We ran DFT-PBE on a sheet of SnSe2 (+1.5% biaxial strain in its plane) and found that its hole mass (harmonic mean over directions) is 0.378 m_e, its energy relative to the unstrained cell is 4.393 meV/atom and its mean in-plane stress, positive in tension is 1.033 N/m. When Cd5HgZn2Se8 (space group P3m1) (+1% uniaxial strain along [0001]) is calculated with DFT-PBE, the mean transverse strain is -0.301 %. We ran LDA (VWN) on Al1 S2 Tl1 (space group #194) (on the lattice of ScTlS2) and found that its calculated band gap is 0.20 eV. When Ge4 Mn3 Mo1 (space group #146) is calculated with RPBE, the net moment is 0.80 μB/atom. When AlSbO4 (aluminum antimonate) (space group #152) is calculated with PBE+D3, the volume is 14.7 Å³/atom. We ran DFT (r2SCAN) on 14H-silicon carbide (-1.6% uniaxial strain along [1-100]) and found that its hole mass (harmonic mean over directions) is 0.679 m_e, its energy relative to the unstrained cell is 4.216 meV/atom and its uniaxial stress, positive in tension is -8.123 GPa. Measurements on unstrained SiC (α, P63mc) find a hole mass of 1 m_e (weighted average). When CsCl-type ruthenium monosilicide (+3.6% shear strain between [001] and [110]) is calculated with DFT-PBEsol (remark: doubtful), the density of states within about 0.2 eV of the Fermi level is 0.111 states/eV per atom. We ran PET-OMAD-S (machine-learned potential) on Al1 C2 Mg1 Ni6 (space group #123) (+1.5% biaxial strain in the (001) plane) and found that its energy relative to the unstrained cell is 5.655 meV/atom and its mean in-plane stress, positive in tension is 5.534 GPa. When Fe3 Ru1 Sn4 (space group #146) is calculated with DFT-PBEsol, the energy of formation is 0.08 eV/atom. When Ga1 In2 S3 Se1 (space group #156) (at 6 GPa) is calculated with PBE+D3, the density of states within about 0.2 eV of the Fermi level is 0.450 states/eV per atom. We ran PBE+D3(BJ) on Mo2 Nb1 S8 Ta1 (space group #44) (+2% biaxial strain in the (010) plane) (remark: doubtful) and found that its density of states within about 0.4 eV of the Fermi level is 0.350 states/eV per atom. We ran DFT (r2SCAN) on CrSBr (chromium sulfide bromide) (space group #59) (spins alternating (110) planes) (remark: doubtful: it includes the strain energy of another functional's geometry) and found that its energy relative to the ferromagnetic start is 76.02 meV per Cr atom. When Ba2 Hf1 O6 Pb1 (space group #123) is calculated with DFT-PBEsol, the volume is 15.0 Å³/atom. We ran PET-MAD-S 1.6 (machine-learned potential) on Al1 N6 Sc2 Y3 (space group #156) (P3m1 order with 21% unlike pairs) and found that its energy of formation is -1.86 eV/atom. We ran DFT-PBE on FeAl (iron monoaluminide) (space group #221) (+2% uniaxial strain along [001], other dimensions held) and found that its calculated band gap is 0.00 eV. Measurements on unstrained FeAl (Pm-3m) find a band gap of 0 eV (metallic, no gap). We ran DFT (LDA) on IrAg2NiAl4 (space group Pmm2) and found that its density of states within about 0.2 eV of the Fermi level is 0.320 states/eV per atom. We ran DFT-PBEsol on LaNi2Sn2 (space group I4/mmm) (at 4 GPa) and found that its volume is 19.5 Å³/atom. We ran PET-OMat-S+D3(BJ) (machine-learned potential) on Ca1 Na5 P3 Sr1 (space group #119) and found that its bulk modulus is 29 GPa. When Ag2 Pd1 Sn1 (space group #6) (+1.6% uniaxial strain along [100], other dimensions held) is calculated with DFT-PBE, the mean distance to the nearest neighbour is 2.843 Å, the shortest distance from Ag to its first shell of neighbours is 2.874 Å and the longest distance from Ag to its first shell of neighbours is 3.244 Å. We ran DFT (r2SCAN) on Ti2ZrCN2 (space group P3m1) (+1% uniaxial strain along [1-100]) and found that its calculated band gap is 0.00 eV. When wurtzite gallium nitride (space group #186) is calculated with DFT (LDA), the elastic constant C33 is 412.6 GPa, the elastic constant C44 is 96.34 GPa, the Poisson's ratio (Hill average) is 0.265, the Vickers hardness (empirical estimate) is 17.11 GPa, the longitudinal speed of sound in a polycrystal is 7.521 km/s and the transverse speed of sound in a polycrystal is 4.252 km/s. Experimentally, it has a C33 of 398 GPa (wurtzite, single crystal, bulk), a C44 of 98 GPa (wurtzite, single crystal, 303 K, resonant ultrasound spectroscopy with laser-Doppler interferometry), a Poisson's ratio of 0.18 (single crystal, 298 K), a Vickers hardness of 12 GPa, a longitudinal speed of sound of 8 km/s (wurtzite) and a transverse speed of sound of 4.444 km/s (single crystal, average of measured single-crystal elastic constants). When O2 Pb1 Se1 Zr1 (space group #123) is calculated with DFT (r2SCAN), the hole mass (harmonic mean over directions) is 0.184 m_e. When rock-salt yttrium arsenide (space group #225) is calculated with DFT-PBE, the volume is 24.8 Å³/atom. When it is measured, the volume is 24.21 Å³/atom (diffraction). When Ag1 La1 Zn1 (space group #187) is calculated with RPBE, the density of states within about 0.2 eV of the Fermi level is 0.804 states/eV per atom. We ran DFT-PBE on Co1 Nb1 Pb1 (space group #216) (+1.5% biaxial strain in the (110) plane) and found that its volume is 19.3 Å³/atom. We ran CHGNet 0.3.0 (machine-learned potential) on ordered Si0.5Ge0.25Sn0.25 (space group #160) (remark: doubtful: it relaxed to a cell whose proportions differ from the given one's by over 8%) and found that its volume is 24.5 Å³/atom. When Co1 Ge1 Ni1 Si1 (space group #4) (+1.5% biaxial strain in the (010) plane) is calculated with DFT-PBEsol, the volume is 11.8 Å³/atom. We ran DFT-PBE on purple plague (AuAl2) (space group Fm-3m) and found that its volume is 18.8 Å³/atom. Experimentally, it has a volume of 18.00 Å³/atom (diffraction). We ran PET-OMat-S+D3(BJ) (machine-learned potential) on ordered Ge2.5Si0.5N4 (space group #166) (+1% biaxial strain in the (0001) plane) and found that its volume is 9.9 Å³/atom. When ordered LuSe0.75S0.25 (space group #221) is calculated with PW91 (remark: doubtful), the density of states within about 0.2 eV of the Fermi level is 0.426 states/eV per atom. When C2 N4 Nb1 Ta5 (space group #8) is calculated with PET-OMat-S (machine-learned potential), the bulk modulus is 292 GPa. We ran DFT-PBEsol on a sheet of ordered WSe0.5Te1.5 (remark: doubtful) and found that its electron affinity is 3.70 eV.